Computed values

- AlAu<sub>2</sub>Zr<sub>3</sub> in P4/mmm, tetragonal: r2SCAN mean atomic volume 19.3 A^3/atom
- GaCu<sub>2</sub>Ac<sub>3</sub>O<sub>9</sub> in P-3m1, trigonal: r2SCAN mean atomic volume 12.1 A^3/atom
- In<sub>9</sub>Co<sub>2</sub>K in P6/mmm, hexagonal: r2SCAN mean atomic volume 23.4 A^3/atom [measured: volume 23.63 Å³/atom (293 K, diffraction)]
- Pt<sub>5</sub>RhV<sub>2</sub> in Pbam, orthorhombic: r2SCAN mean atomic volume 14.6 A^3/atom
- C10H12AgN7O3 in P-1, triclinic: r²SCAN+rVV10 mean atomic volume 9.6 A^3/atom
- TlSnVCl6 in P312: r²SCAN+U+rVV10 mean atomic volume 29.5 A^3/atom
- Y<sub>6</sub>PTe<sub>3</sub>Se<sub>2</sub> in C2/m, monoclinic: r²SCAN+rVV10 mean atomic volume 26.1 A^3/atom
- C<sub>5</sub>H<sub>16</sub>CdCl<sub>2</sub>O<sub>9</sub>P<sub>2</sub> in P-1, triclinic: r²SCAN+rVV10 mean atomic volume 10.2 A^3/atom [measured: volume 10.71 Å³/atom (150 K, diffraction)]
- cubic BaF2 in Fm-3m: r2SCAN mean atomic volume 19.8 A^3/atom [measured: volume 19.86 Å³/atom (diffraction)]
- ScNiCuAl in F-43m: r2SCAN mean atomic volume 14.1 A^3/atom
- Pt<sub>4</sub>La<sub>2</sub>Ge<sub>3</sub>P in Pm, monoclinic: r2SCAN mean atomic volume 19.1 A^3/atom
- Np<sub>3</sub>RbCs<sub>2</sub>O<sub>12</sub> in R-3m, rhombohedral: r2SCAN mean atomic volume 19.1 A^3/atom
- Hg<sub>2</sub>Cs<sub>3</sub>Br<sub>7</sub> in Cmmm, orthorhombic: r²SCAN+rVV10 mean atomic volume 35.3 A^3/atom
- Ba2CaFeV2F14 in C2/c: r²SCAN+U mean atomic volume 13.8 A^3/atom
- Ca2InAlO5 in Cmc21: r2SCAN mean atomic volume 12.1 A^3/atom
- Fe<sub>2</sub>MgO<sub>4</sub> in Imma, orthorhombic: r²SCAN+U mean atomic volume 10.5 A^3/atom [measured: Fe2MgO4 (P4122): volume 9.98 Å³/atom (diffraction)]
- NpCs<sub>2</sub>I<sub>5</sub>Br in I4mm, tetragonal: r²SCAN+U mean atomic volume 47.1 A^3/atom
- PaPtCu in P63/mmc: r2SCAN mean atomic volume 18.2 A^3/atom
- Ce<sub>3</sub>PbTl<sub>3</sub>Se<sub>8</sub> in R-3m, rhombohedral: r²SCAN+rVV10 mean atomic volume 31.5 A^3/atom
- Sr2Ag5Zn4 in Fmmm: r2SCAN mean atomic volume 21.3 A^3/atom
- Y<sub>2</sub>AsI<sub>2</sub> in P-3m1, trigonal: r²SCAN+rVV10 mean atomic volume 31.6 A^3/atom
- Ga<sub>2</sub>PtSc<sub>3</sub> in P4/mmm, tetragonal: r2SCAN mean atomic volume 18.4 A^3/atom
- SrBi2Ta2O9 in Cmc21: r²SCAN+rVV10 mean atomic volume 16.3 A^3/atom [measured: volume 13.65 Å³/atom (diffraction)]
- Al<sub>4</sub>Pd<sub>13</sub>Y<sub>6</sub> in Im-3m, cubic: r2SCAN mean atomic volume 18.5 A^3/atom